Calculated properties

crystal	symmetry	case	expt.	method	remark	result
Pb2AsTaO6	Amm2	lattice fixed to that of Pb2SbTaO6	-	PBE	-	calculated minimum direct energy gap 1.629 eV
ordered Ge0.1Si0.9	I-4	(001) biaxial strain, ε = -0.8%	-	MACE-MPA-0 (machine-learned potential)	-	cell volume per atom 20.5 Å³/atom
B2 MgY	Pm-3m	-	bulk modulus = 42 GPa (Voigt average from measured stiffnesses)	r2SCAN	-	B0 44 GPa
SnCdSe2	P4/mmm	[001] axis strained uniaxially by -1.2%	-	MS2	-	electronic density of states near the Fermi level (within about 0.2 eV) 0.184 states/eV per atom; energy difference ΔE with respect to the unstrained lattice 1.423 meV/atom; σ_uniaxial (tensile > 0) -1.552 GPa
TaSiAs	P4/nmm	-	TaSiAs (P4/nmm): highest zone-centre phonon = 420 cm⁻¹ (nanostructure, Raman)	r2SCAN	without LO-TO splitting	highest phonon wavenumber at q = 0 (without LO–TO splitting) 418 cm^-1
LuCoGa5	P4/mmm	[001] axis strained uniaxially by -2%	-	PBEsol	-	electronic density of states near the Fermi level (within about 0.2 eV) 0.304 states/eV per atom
NbGe	F-43m	-	-	r2SCAN	without LO-TO splitting	highest phonon wavenumber at q = 0 (without LO–TO splitting) 259 cm^-1
CrNbCN	R3m	-	-	PBEsol	-	net spin moment 0.48 μB per atom
Ag5CuSn2	Pm	[010] axis strained uniaxially by +1%	-	PET-OMat-S (machine-learned potential)	-	cell volume per atom 18.7 Å³/atom
α-Zr	P63/mmc	+3% biaxial strain in the (10-10) plane, other dimensions held	-	MACE-MPA-0 (machine-learned potential)	without LO-TO splitting	highest phonon wavenumber at q = 0 (without LO–TO splitting) 85 cm^-1
LaAlO3	P3m1	-	LaAlO3 (perovskite, R-3c): band gap = 5.6 eV	LDA	-	calculated bandgap 2.23 eV
Zr3GeO8	Pmmm	+3% [010] uniaxial strain, lateral dimensions fixed	-	PBE	-	calculated minimum direct energy gap 1.048 eV
Pt2Bi	P4/nmm	-	-	SevenNet-l3i5 (machine-learned potential)	doubtful: it relaxed to a cell whose proportions differ from the given one's by over 8%; without LO-TO splitting	highest phonon wavenumber at q = 0 (without LO–TO splitting) 124 cm^-1
BaPI	Cc	(100) biaxial strain, ε = -1.2%	-	PBEsol	-	strain along the (100) plane normal 1.480 %
MnP-type NiGe	-	[001] axis strained uniaxially by -1%	-	LDA	-	distance from Ge to its farthest first-shell neighbor 2.453 Å; strain averaged over the two transverse directions 0.323 %
ordered Ge0.4Si0.6	R3m	-	-	PBE	-	cell volume per atom 21.6 Å³/atom
WPCl	P-6m2	-	-	LDA	-	electronic density of states near the Fermi level (within about 0.2 eV) 0.654 states/eV per atom
ordered CsCl0.5Br0.5	P4/mmm	-	-	PBE	-	cell volume per atom 39.7 Å³/atom
HfPtSe2Te2	-	2D slab, biaxially strained in plane by +0.75%	-	PET-OMAD-S (machine-learned potential)	-	energy difference ΔE with respect to the unstrained lattice 0.905 meV/atom; mean in-plane stress (σxx + σyy)/2 (negative in compression) 0.486 N/m
NbW2Mo2Si10	Fmmm	-	-	PBE	doubtful: it includes the strain energy of another functional's geometry	formation enthalpy -0.39 eV/atom
InAlSe3	P63/mmc	-	-	PBEsol	-	B0 64 GPa
CaYb	Pmmn	-2.25% uniaxial strain along [100], other dimensions held	-	PET-OMat-S (machine-learned potential)	doubtful: it relaxed to a cell whose proportions differ from the given one's by over 8%	energy difference ΔE with respect to the unstrained lattice 2.855 meV/atom; σ_uniaxial (tensile > 0) -1.214 GPa
wurtzite ZnO	P63mc	+1.2% uniaxial strain along [0001]	unstrained ZnO (P63mc): band gap = 3.4 eV (0 K)	LDA	-	calculated minimum direct energy gap 1.023 eV
cubic SrSnO3	-	-	SrSnO3 (perovskite, Pnma): optical gap = 4.06 eV	GW (G0W0@PBE)	-	calculated bandgap 2.34 eV
SnGeSe2	R-3m	-	-	PBE	without LO-TO splitting	highest phonon wavenumber at q = 0 (without LO–TO splitting) 151 cm^-1
ordered Ge0.0625Si0.9375	Amm2	(010) biaxial strain, ε = +0.5%	-	Tersoff (force field)	-	cell volume per atom 20.3 Å³/atom
GeSi2N4	R3m	(11-20) biaxial strain, ε = +1.2%	-	GFN1-xTB (tight binding)	-	cell volume per atom 9.6 Å³/atom
SrNi2As2	I4/mmm	(001) biaxial strain, ε = +1%	-	RPBE	-	cell volume per atom 19.4 Å³/atom
ordered Ga0.75Al0.25As	P3m1	[0001] axis strained uniaxially by +1.5%	-	MACE-MPA-0+D3(BJ) (machine-learned potential)	without LO-TO splitting	highest phonon wavenumber at q = 0 (without LO–TO splitting) 341 cm^-1
W3TiS7Se	P3m1	-	-	PBE+D3(BJ)	-	D_calc 7.005 g/cm3; average nearest-neighbor distance ⟨dNN⟩ 2.420 Å; unit cell dimension a 3.200 Å; length of lattice vector c 24.13 Å; Ti-site bond length averaged over the 6 nearest neighbours 2.401 Å
B20 NiSi	P213	-	-	TPSS	-	electronic density of states near the Fermi level (within about 0.2 eV) 0.328 states/eV per atom
chalcopyrite CuGaSe2	-	at p = 2 GPa	CuGaSe2 (I-42d) at ambient pressure: volume = 21.76 Å³/atom (293 K, diffraction)	SevenNet-l3i5 (machine-learned potential)	-	cell volume per atom 21.9 Å³/atom